According to HSEsol, a substitutional Ge impurity at the As site (GeAs) in In₂GaP₂As (space group P3m1) (1 out of 4) has a computed largest Eg near the Fermi energy of 0.712 eV and a computed HOMO-LUMO gap of 0.000 eV.

At the HSE06@PBE level, ordered ZnS₀.₆Se₀.₄ (space group Cm) shows a computed largest Eg near the Fermi energy of 2.341 eV and a computed HOMO-LUMO gap of 2.341 eV.

At the DFT-PBEsol level, a substitutional Br impurity at the Te site (BrTe) (site 1 of 2) in ordered ZnSe₀.₅Te₀.₅ (space group P2) (1 out of 6) shows a computed largest Eg near the Fermi energy of 0.449 eV and a computed HOMO-LUMO gap of 0.000 eV. As measured, undoped ZnSe0.5Te0.5 (alloy, F-43m) has a band gap of 2.3 eV.

According to DFT (LDA), ordered AlSb₀.₇₅As₀.₂₅ (space group P4̄3m) has a computed largest Eg near the Fermi energy of 0.768 eV and a computed HOMO-LUMO gap of 0.768 eV.

According to PBE+D3(BJ), neutral Si on the C site (SiC) in ordered Ge₀.₅Si₀.₅C (space group P4̄m2) (periodic cell with 32 atoms) has a computed largest Eg near the Fermi energy of 0.895 eV and a computed HOMO-LUMO gap of 0.895 eV.

At the rev-vdW-DF2 level, a substitutional Hg impurity at the Al site (HgAl) in AlB₃N₄ (space group Pm) (1 out of 4) shows a computed largest Eg near the Fermi energy of 1.591 eV and a computed HOMO-LUMO gap of 0.224 eV.

According to PBE0@PBE, W substituting for Ta (site 1 of 2) in LaYTa2O8 (space group P2) (1 in 4) has a computed largest Eg near the Fermi energy of 3.392 eV, a computed HOMO-LUMO gap of 2.291 eV, a total spin moment per cell of 1 μB and a largest local spin magnetic moment μ_spin of 0.651 μB.

At the HSE06@PBE level, a neutral S vacancy in In3GaSe3S (space group P3m1) (32-atom cell) shows a computed largest Eg near the Fermi energy of 0.989 eV and a computed HOMO-LUMO gap of 0.989 eV.

At the hybrid DFT (HSE06) level, Ga substituting for Mg in MgMnTe2 (space group P-4m2) (1 in 8) shows a computed largest Eg near the Fermi energy of 1.473 eV, a computed HOMO-LUMO gap of 0.376 eV and a largest local spin magnetic moment μ_spin of 4.421 μB.

At the DFT (LDA) level, Ta substituting for Mo in 3R-MoS2 (space group R3m) (1 in 12) shows a computed largest Eg near the Fermi energy of 0.669 eV and a computed HOMO-LUMO gap of 0.000 eV.

According to DFT-PBEsol, neutral H at an interstitial site (Hᵢ) in ordered Al₀.₇₅Ga₀.₂₅N (space group Pm3̄m) (periodic cell with 32 atoms) has a computed largest Eg near the Fermi energy of 1.743 eV and a computed HOMO-LUMO gap of 0.000 eV. As measured, Al0.75Ga0.25N (alloy, wurtzite, P63mc) has a band gap of 5.25 eV (film, 300 K, deep-UV photoluminescence).

According to HSE06@PBE, low quartz (silica) has a computed largest Eg near the Fermi energy of 7.693 eV and a computed HOMO-LUMO gap of 7.693 eV. Experimentally, it has a band gap of 9.0 eV (quartz, approximate).